Computed values

Compound	Symmetry	measured	Theory	Theoretical bandgap [eV]
BiBaSe3	P212121	band gap 0.9 eV (orthorhombic BiBaSe3 type, powder, 300 K, diffuse reflectance)	HSE06 hybrid DFT	1.28